HSE06+D3(BJ) gives the neutral antimony vacancy (site 4 of 4) in Bi₂Sb₄Te₉ (P3m1, trigonal) (45-site supercell) (remark: doubtful: the k-mesh, or the interpolation on it, may be too coarse) a computed max. energy gap near EF of 0.472 eV. HSE gives the silver vanadium telluride Ag₃VTe₄ (P4̄3m, cubic) a computed max. energy gap near EF of 1.410 eV and a computed ε(lowest unoccupied) − ε(highest occupied) of 1.410 eV. GW (G0W0 from r2SCAN) predicts that β-B₃Si has a computed max. energy gap near EF of 2.037 eV and a computed ε(lowest unoccupied) − ε(highest occupied) of 2.037 eV. When it is measured, the band gap is 2.0 eV (diffuse reflectance). r2SCAN+rVV10 predicts that a substitutional tantalum impurity at the vanadium site in nickel vanadium oxide NiVO₄ (Imma, orthorhombic) (1 out of 6) has a computed max. energy gap near EF of 0.252 eV and a computed ε(lowest unoccupied) − ε(highest occupied) of 0.252 eV. DD-RSH-CAM predicts that In5Ga3N8 (Pm) has a computed max. energy gap near EF of 1.334 eV and a computed ε(lowest unoccupied) − ε(highest occupied) of 1.334 eV. r2SCAN+D3(BJ) predicts that the neutral selenium vacancy (site 5 of 7) in InGa₇TeSe₇ (P1, triclinic) (32-site supercell) has a computed max. energy gap near EF of 0.371 eV and a computed ε(lowest unoccupied) − ε(highest occupied) of 0.371 eV. HSE gives a substitutional antimony impurity at the bismuth site in cesium rubidium bismuth fluoride CsRb₂BiF₆ (R3, rhombohedral) (1 out of 4) a computed max. energy gap near EF of 5.431 eV and a computed ε(lowest unoccupied) − ε(highest occupied) of 5.431 eV. HSE gives the neutral chromium vacancy (site 1 of 2) in strontium calcium chromium oxide SrCaCr₂O₈ (I4̄m2, tetragonal) (36-site supercell) a computed max. energy gap near EF of 2.715 eV, a computed ε(lowest unoccupied) − ε(highest occupied) of 2.715 eV, a total spin magnetic moment of the cell of 6 μB and a maximum atom-resolved spin moment of 1.406 μB. r²SCAN predicts that ScAl4N5 (Cm) has a computed max. energy gap near EF of 3.437 eV and a computed ε(lowest unoccupied) − ε(highest occupied) of 3.437 eV. In the lab, Al0.8Sc0.2N (alloy, P63mc) shows a band gap of 5.0 eV (film, absorption edge from spectroscopic ellipsometry). HSE gives CaZrSi₂O₇ (C2, monoclinic) a computed max. energy gap near EF of 6.606 eV and a computed ε(lowest unoccupied) − ε(highest occupied) of 6.606 eV. HSE gives the neutral sodium vacancy (site 2 of 2) in sodium yttrium oxide (NaYO₂) (C2/c, monoclinic) (32-site supercell) a computed max. energy gap near EF of 5.290 eV, a computed ε(lowest unoccupied) − ε(highest occupied) of 0.297 eV, a total spin magnetic moment of the cell of 1 μB and a maximum atom-resolved spin moment of 0.372 μB. HSE predicts that a substitutional bismuth impurity at the germanium site in wurtzite-stannite Cu₂HgGeS₄ (Pmn2₁, orthorhombic) (1 out of 4) has a computed max. energy gap near EF of 1.043 eV and a computed ε(lowest unoccupied) − ε(highest occupied) of 0.000 eV. When undoped Cu2HgGeS4 (high-temperature orthorhombic, Pmn21) is measured, the band gap is 1.6 eV. HISS gives a substitutional nitrogen impurity at the oxygen site (site 3 of 6) in CuI₂O₆ (P2₁, monoclinic) (1 out of 24) (remark: doubtful) a computed max. energy gap near EF of 3.522 eV. HSE gives a substitutional tantalum impurity at the hafnium site in barium hafnium zirconium oxide Ba₃Hf₂ZrO₉ (P3̄m1, trigonal) (1 out of 6) a computed max. energy gap near EF of 4.679 eV and a computed ε(lowest unoccupied) − ε(highest occupied) of 0.000 eV. r²SCAN predicts that a substitutional chlorine impurity at the sulfur site in ordered Hg₀.₅Zn₀.₅S (P4̄m2, tetragonal) (1 out of 16) has a computed max. energy gap near EF of 0.884 eV and a computed ε(lowest unoccupied) − ε(highest occupied) of 0.000 eV. r²SCAN gives a substitutional germanium impurity at the gallium site (site 2 of 2) in ordered Ga₀.₇₅Al₀.₂₅P (I4̄2m, tetragonal) (1 out of 15) a computed max. energy gap near EF of 1.742 eV and a computed ε(lowest unoccupied) − ε(highest occupied) of 0.000 eV.